Calculated properties

| Formula | Symmetry | System | observed | Functional | Remark | Maximum zone-center phonon frequency (no LO-TO splitting) [1/cm] |
|---|---|---|---|---|---|---|
| ScCdInO4 | R3m | at 7.5 GPa | - | DFT-r2SCAN | without LO-TO splitting | 635 |
| WSeTe | P$\bar{6}$m2 | - | - | rev-vdW-DF2 | without LO-TO splitting | 287 |
| Cd2AsCl | P3m1 | - | - | DFT-PBE | without LO-TO splitting | 199 |
| rock-salt ScS | Fm-3m | -1.5% biaxial strain in the (110) plane | - | DFT-PBEsol | without LO-TO splitting | 357 |
| MgZn$_2$O$_3$ | P3m1 | (0001)-plane biaxial strain: -0.75% | - | vdW-DF-cx | without LO-TO splitting | 603 |
| PTaO$_4$ | Cmmm | - | - | DFT-PBEsol | without LO-TO splitting | 804 |
| SnPt2S6 | P-3m1 | - | - | PBE+D3(BJ) | without LO-TO splitting | 354 |
| GeHfO$_4$ | F$\bar{4}$3m | - | - | SevenNet-l3i5 (machine-learned potential) | without LO-TO splitting | 985 |
| WIrCoNi | Pmmm | - | - | DFT-PBEsol | without LO-TO splitting | 246 |
| Al$_4$PN$_3$ | P$\bar{4}$3m | - | - | PET-OMAD-S (machine-learned potential) | without LO-TO splitting | 568 |
| Zr$_5$C$_2$N$_3$ | C2/m | - | - | PET-OMat-S (machine-learned potential) | without LO-TO splitting | 573 |
| CsCl-type IrAl | - | - | - | DFT-r2SCAN | without LO-TO splitting | 297 |
| Ag6ZnTl | P4/mmm | - | - | PET-OMAD-S (machine-learned potential) | without LO-TO splitting | 169 |
| gamma-TiAl | P4/mmm | under uniaxial strain of +2% in the [100] direction, other dimensions fixed | - | MACE-MPA-0 (machine-learned potential) | without LO-TO splitting | 264 |
| CsCl-type RuAl | - | - | - | DFT-PBEsol | without LO-TO splitting | 323 |
| BAs | P6$_3$/mmc | (0001)-plane biaxial strain: +1.5% | unstrained BAs (zinc blende, F-43m): highest zone-centre phonon 698 cm⁻¹ (single crystal, 294 K, Raman spectroscopy) | DFT (LDA) | without LO-TO splitting | 799 |